We ran r2SCAN+U on Cr₁₀Fe₅Li₃O₂₄ (Cm) and found that its energy of formation is -2.2 eV/atom.
When AlNd₅Te₄ (I4/m) is calculated with r2SCAN+rVV10, the shear modulus is 33 GPa and the Young's modulus is 83 GPa.
We ran HSE06 on HfLiO₄Rh (Imma) and found that its theoretical band gap is 3.1 eV.
We ran r2SCAN+rVV10 on Bi₃SbSe₆ (R3m) and found that its bulk modulus is 34 GPa.
We ran Meep, on r2SCAN on IrMnSi (Pnma) and found that its wire-grid extinction ratio at 193 nm is 26.6 dB and its wire-grid transmittance at 193 nm is 28 %.
When K₃NbO₈ (I-42m) is calculated with DD-r2SCANH with spin-orbit coupling, the theoretical band gap is 7.0 eV.
We ran r2SCAN on In2V2O7 (C2/m) (remark: without LO-TO splitting) and found that its top optical phonon is 788 cm-1.
We ran r2SCAN on zircon-type ErO₄P and found that its volume is 12 Å³/atom. Experiment gives it a volume of 11.73 Å³/atom (diffraction).
We ran HSE06 on AlAs₃Ga₂ (I-4m2) and found that its theoretical band gap is 1.8 eV.
We ran r2SCAN+U on Sr3Fe3SbSi2O14 (P321) and found that its density is 4.45 g/cm³ and its energy above competing phases is -2 meV/atom.
We ran derived from AMSET without the carriers' screening of phonons (r2SCAN's bands fitted to HSE06's, with spin-orbit coupling), and from the phonons' Boltzmann equation (r2SCAN+rVV10) on LiZnPS4 (I-4) and found that its peak figure of merit with holes at 900 K for the lattice scaled from 300 K is 0.227.
We ran HSE06+D3 on SeSi₂ (Cmcm) and found that its volume is 22 Å³/atom.
When HgIn₄SeTe₂ (P2/m) is calculated with HSEsol, the net moment is 0.0 μB/atom.
We ran r2SCAN+rVV10 on Ni3GeS (Pnma) and found that its energy of formation is -0.2 eV/atom.
When LaO₄Sr (010) (Cm) is calculated with r2SCAN, the surface energy is 0.8 J/m2.
We ran r2SCAN on AlB₆Cr₄ MAB phase (131) and found that its work function is 4.8 eV.
When Cs2HgAsBr6 (Fm-3m) is calculated with r2SCAN+rVV10, the density is 5.02 g/cm³, the energy above competing phases is 52 meV/atom, the cohesive energy is 2.55 eV/atom and the states at Fermi level is 0.19 per eV per atom.
We ran r2SCAN on Pd₆Se (Pnma) and found that its mean ε2 of the transitions between bands from 800 to 2500 nm is 43.0, its mean absorption of a small sphere in water from 700 to 1350 nm is 4.9 μm² per μm³ and its mean absorption of a small sphere in water from 400 to 700 nm is 15.6 μm² per μm³.
When Cu₂Ga₂Se₃Te (C2) is calculated with r2SCAN, the net moment is 0.0 μB/atom.
When Ag₂AuIn (I4/mmm) is calculated with r2SCAN, the width of the hyperbolic range of photon energy is 0.00 eV, the chroma C* is 2, the lightness L* is 93, the redness a* is -2, the yellowness b* is 0.0 and the least plasma energy over polarisations is 7.39 eV.
When Hg₂Mn₃O₈ (C2/m) is calculated with r2SCAN+U, the energy of formation is -1.4 eV/atom.
When Ag₂CdS₃SeSi (Pc) is calculated with r2SCAN+rVV10 with the gap of HSE06, with independent particles, the highest principal refractive index at 1550 nm is 2.46.
When AlO₄RbSi (Pna2₁) is calculated with r2SCAN, the electronic permittivity by r2SCAN is 2.39.
When FeV₃ (Pm-3n) is calculated with r2SCAN, the net moment is 0.0 μB/atom.
When InZn₂Zr₂ (Cmmm) is calculated with r2SCAN with the coupling to phonons, the Sommerfeld coefficient γ in r2SCAN, with any correction for spin-orbit coupling is 7.12 mJ/(mol K²).
When Ga₂Mg₂SSe₄ (P-3m1) is calculated with vdW-DF3-opt2, the volume is 23 Å³/atom.
When PbSe₂ (Fd-3m) is calculated with r2SCAN, the density is 6.78 g/cm³, the energy above competing phases is 344 meV/atom and the cohesive energy is 2.73 eV/atom.
We ran r2SCAN on MnNi7 (Fm-3m) and found that its theoretical band gap is 0.0 eV.
When MgYZn₄ (P6/mmm) is calculated with r2SCAN, the theoretical band gap is 0.0 eV.
When antiperovskite Ca₃OSn (210) is calculated with r2SCAN, the surface energy is 1.1 J/m2.
We ran HSE06 on Mn2TiO6 (P-31m) and found that its theoretical band gap is 3.0 eV.
We ran r2SCAN+rVV10 on BaCu (P6₃/mmc) and found that its shear modulus is 8 GPa and its Young's modulus is 20 GPa.